{"formula": "ordered Mg0.4Zn0.6O", "sg": "R3m", "xc": "rigid-ion Morse (force field)", "Voigt–Reuss–Hill shear modulus [GPa]": 34.54, "VRH Young's modulus [GPa]": 95.67, "elastic modulus C11 [GPa]": 207.4, "elastic modulus C12 [GPa]": 112.7, "elastic modulus C13 [GPa]": 95.41, "elastic modulus C33 [GPa]": 224.3}
{"formula": "TaWGe2Si2", "sg": "C2/m", "xc": "PET-MAD-S 1.6 (machine-learned potential)", "Voigt–Reuss–Hill shear modulus [GPa]": 140.9, "VRH Young's modulus [GPa]": 329.3}
{"formula": "TiPdSi2", "sg": "Pmmm", "xc": "PET-OMat-S (machine-learned potential)", "Voigt–Reuss–Hill shear modulus [GPa]": 19.97, "VRH Young's modulus [GPa]": 57.26, "ν_VRH": 0.433, "longitudinal sound speed in the polycrystalline material [km/s]": 5.265, "polycrystalline transverse sound velocity [km/s]": 1.806, "Debye temperature from elastic wave velocities [K]": 252.1}
{"formula": "cubic gallium antimonide", "xc": "PET-OMat-S (machine-learned potential)", "Voigt–Reuss–Hill shear modulus [GPa]": 30.08, "VRH Young's modulus [GPa]": 73.99, "elastic modulus C11 [GPa]": 74.12, "elastic modulus C12 [GPa]": 31.40, "elastic modulus C44 [GPa]": 37.85, "ν_VRH": 0.230, "experimental value": "shear modulus 34.2 GPa (isotropic average of measured elastic constants), Young's modulus 76 GPa (cubic, 298 K), C11 88.5 GPa (ZnS type, single crystal, adiabatic), C12 40.4 GPa (cubic, 298 K), C44 43.22 GPa (cubic), Poisson's ratio 0.3 (sphalerite)"}
{"formula": "RbKBrI", "sg": "P4/mmm", "xc": "PET-OMAD-S (machine-learned potential)", "Voigt–Reuss–Hill shear modulus [GPa]": 6.07, "VRH Young's modulus [GPa]": 15.58, "elastic modulus C11 [GPa]": 20.30, "elastic modulus C12 [GPa]": 12.78, "elastic modulus C13 [GPa]": 3.27, "elastic modulus C33 [GPa]": 28.32}
{"formula": "TaNb3Mo2C3", "sg": "P3m1", "xc": "PET-OMat-S (machine-learned potential)", "Voigt–Reuss–Hill shear modulus [GPa]": 103.1, "VRH Young's modulus [GPa]": 269.4, "elastic modulus C11 [GPa]": 412.0, "elastic modulus C12 [GPa]": 127.6, "elastic modulus C13 [GPa]": 149.8, "elastic modulus C33 [GPa]": 404.2}
{"formula": "wurtzite AlAs", "sg": "P63mc", "xc": "revPBE", "Voigt–Reuss–Hill shear modulus [GPa]": 38.98, "VRH Young's modulus [GPa]": 97.17, "elastic modulus C11 [GPa]": 121.1, "elastic modulus C12 [GPa]": 41.58, "elastic modulus C13 [GPa]": 28.01, "experimental value": "AlAs (F-43m): shear modulus 44 GPa, Young's modulus 116 GPa"}
{"formula": "CsCl-type YRh", "xc": "DFT (PBEsol)", "Voigt–Reuss–Hill shear modulus [GPa]": 37.36, "VRH Young's modulus [GPa]": 101.7, "elastic modulus C11 [GPa]": 166.2, "elastic modulus C12 [GPa]": 100.2, "elastic modulus C44 [GPa]": 40.60, "ν_VRH": 0.361}
{"formula": "fcc palladium", "xc": "PET-OMAD-S (machine-learned potential)", "Voigt–Reuss–Hill shear modulus [GPa]": 32.33, "VRH Young's modulus [GPa]": 92.18, "ΔE vs. HCP [meV/atom]": -27.82, "experimental value": "shear modulus 48 GPa (fcc, 293 K), Young's modulus 121 GPa (fcc, 293 K, dynamic)"}
{"formula": "TaWCrC", "sg": "P-3m1", "xc": "PET-OMat-S (machine-learned potential)", "Voigt–Reuss–Hill shear modulus [GPa]": 69.50, "VRH Young's modulus [GPa]": 186.4, "elastic modulus C11 [GPa]": 377.3, "elastic modulus C12 [GPa]": 173.0, "elastic modulus C13 [GPa]": 110.8, "elastic modulus C33 [GPa]": 261.9}
{"formula": "lead sulfide", "sg": "Fm-3m", "case": "on the lattice of PbSe", "xc": "DFT-LDA", "Voigt–Reuss–Hill shear modulus [GPa]": 30.72, "VRH Young's modulus [GPa]": 74.19, "elastic modulus C11 [GPa]": 103.4, "elastic modulus C12 [GPa]": 11.73, "elastic modulus C44 [GPa]": 23.38, "experimental value": "unstrained PbS (Fm-3m): C44 23 GPa (300 K); unstrained PbS (cubic, Fm-3m): C12 29.8 GPa; unstrained PbS (galena, Fm-3m): shear modulus 32.6 GPa (293 K), Young's modulus 83.3 GPa (isotropic mean value for mineral), C11 127 GPa (single crystal, 298 K)"}
{"formula": "TaNbN", "sg": "Cm", "xc": "MACE-MPA-0 (machine-learned potential)", "Voigt–Reuss–Hill shear modulus [GPa]": 98.57, "VRH Young's modulus [GPa]": 264.4, "ν_VRH": 0.341, "longitudinal sound speed in the polycrystalline material [km/s]": 5.923, "polycrystalline transverse sound velocity [km/s]": 2.910, "Debye temperature from elastic wave velocities [K]": 406.7}